First-principles data

TaMo₃ReS₁₀ [Cm, No. 8] by PET-MAD-S 1.6+D3(BJ) (machine-learned potential) -> atomic volume 17.9 Å3/atom
CBiO₃ [R3̄m, No. 166] by DFT-LDA -> atomic volume 13.0 Å3/atom
AlSbO4 [C2/m] by MACE-MPA-0+D3(BJ) (machine-learned potential) -> atomic volume 11.9 Å3/atom
lanthanum lutetium oxide [R3̄, No. 148] by GGA-PBEsol -> atomic volume 15.2 Å3/atom
TiVPt₆ [P4/mmm, No. 123] by MACE-MPA-0 (machine-learned potential) -> atomic volume 15.2 Å3/atom
V₁₄PdIr [Pm3̄m, No. 221] by HSE -> atomic volume 13.1 Å3/atom
Hf2FeCu [P4/mmm] by PET-OMat-S (machine-learned potential) -> atomic volume 16.2 Å3/atom
MgHf₂S₄ [C2/m, No. 12] by r²SCAN -> atomic volume 19.7 Å3/atom
Ba₄InO [I4₁/a, No. 88] by r2SCAN+rVV10 -> atomic volume 43.4 Å3/atom
La₂Lu₄IrTe₂ [Amm2, No. 38] by vdW-DF2 -> atomic volume 30.8 Å3/atom
La3Ga6Si5Ge [R3] by GGA-PBEsol -> atomic volume 21.4 Å3/atom
Ni₃PtPd₃Al [C2/c, No. 15] by r²SCAN -> atomic volume 13.2 Å3/atom
InAl₂Ga₂Sb₅ [Imm2, No. 44] by GGA-PBEsol -> atomic volume 30.0 Å3/atom
In4As3PS4 [Cm] by GGA-PBEsol -> atomic volume 21.0 Å3/atom
Ag₂CdSiSSe₃ [Cm, No. 8] by HSE -> atomic volume 25.0 Å3/atom
Ce₂Pd₂In [P4/mbm, No. 127] by MACE-MPA-0 (machine-learned potential) -> atomic volume 23.5 Å3/atom
HfTiTe₃ [P2₁/m, No. 11] by GGA-PBEsol -> atomic volume 25.1 Å3/atom
AuAg₂In [P3̄m1, No. 164] by PET-OMat-S (machine-learned potential) -> atomic volume 19.6 Å3/atom
Ge₃S₂I₂ [C2/m, No. 12] by r2SCAN+rVV10 -> atomic volume 27.7 Å3/atom
AlIn₂Ga₅As₇Sb [Pm, No. 6] by r²SCAN -> atomic volume 25.0 Å3/atom
Hf₃Ti₂W [Cmmm, No. 65] by r2SCAN+SOC -> atomic volume 19.5 Å3/atom
Rb₃RhCl₆ [P3̄m1, No. 164] by r²SCAN -> atomic volume 34.9 Å3/atom
KCdFBrCl [Pm] by r²SCAN -> atomic volume 27.2 Å3/atom
CeCoGe [P4/nmm, No. 129] by SevenNet-l3i5 (machine-learned potential) -> atomic volume 19.2 Å3/atom [lab value: volume = 19.90 Å³/atom (diffraction)]